Compound, Space group, Case, Theory, Remark, Result, expt.
Pb2CGe, Cm, -, r²SCAN+D3(BJ), doubtful: it includes the strain energy of another functional's geometry, formation energy 0.9 eV/atom, -
lead zirconium tin oxide (Pb2ZrSnO6), P4/mmm, -, GGA-PBE, -, theoretical band gap 2.0 eV, -
wurtzite BN, -, "ε_[0001] = -1.5%, uniaxial", MACE-MPA-0+D3(BJ) (machine-learned potential), -, "energy relative to the unstrained cell 4.310 meV/atom; uniaxial stress, positive in tension -16.22 GPa", -
CuSnO2, -, "sheet, +2% uniaxial strain along a shortest lattice vector, other dimensions held", PBE+D3(BJ), doubtful, density of states within about 0.2 eV of the Fermi level 0.251 states/eV per atom, -
Ga2SeS, R3m, -, PET-MAD-S 1.6+D3(BJ) (machine-learned potential), -, formation energy -0.8 eV/atom, -
hafnium zirconium vanadium nitride (HfZrVN3), Imm2, +2% biaxial (001) strain at constant perpendicular cell length, SevenNet-l3i5 (machine-learned potential), -, "energy relative to the unstrained cell 14.99 meV/atom; mean in-plane stress, positive in tension 10.30 GPa", -
K4Cl3Br, Pmmm, -, WC, -, theoretical smallest direct gap 4.706 eV, -
GeBiGaTe4, -, "atomically thin sheet, using the GeBiSbTe4 cell parameters", GGA-PBEsol, -, mean distance to the nearest neighbour 2.887 Å; height between the outermost atoms 10.35 Å; mean distance from the Ga site to its 6 nearest neighbours 2.886 Å, -
vanadium molybdenum sulfide (VMoS5), I4mm, -, PET-MAD-S 1.6 (machine-learned potential), without LO-TO splitting, highest zone-center phonon frequency 465 cm-1, -
strontium lead niobium oxide (Sr2PbNbO6), P4/mmm, -, GGA-PBEsol, doubtful: it includes the strain energy of another functional's geometry, formation energy -2.4 eV/atom, -
α-CaF2, -, +6.75% [001]/[110] shear strain, r²SCAN, -, mean electron effective mass 0.56 m_e, -
magnesium zinc oxide (MgZnO2), Cm, "ε_[001] = +1.5%, uniaxial", PW91, -, hole mass (harmonic mean over directions) 0.853 m_e, -
lithium lanthanum vanadium oxide (LiLaV2O7), I-4m2, "ε_[110] = +3%, uniaxial", GGA-PBEsol, -, volume 12 Å³/atom, -
antifluorite Be2C, -, -, GGA-PBE, -, theoretical smallest direct gap 4.120 eV, -
gallium aluminum oxide (GaAlO3), P1, using the InAlO3 cell parameters, PBE0@PBE, -, theoretical smallest direct gap 4.015 eV, "GaAlO3 (alloy, R-3c): band gap 6.45 eV (film, XPS energy-loss onset)"
lanthanum aluminum oxide (LaAlO3), I4/mcm, -, GGA-PBE, without LO-TO splitting, highest zone-center phonon frequency 730 cm-1, -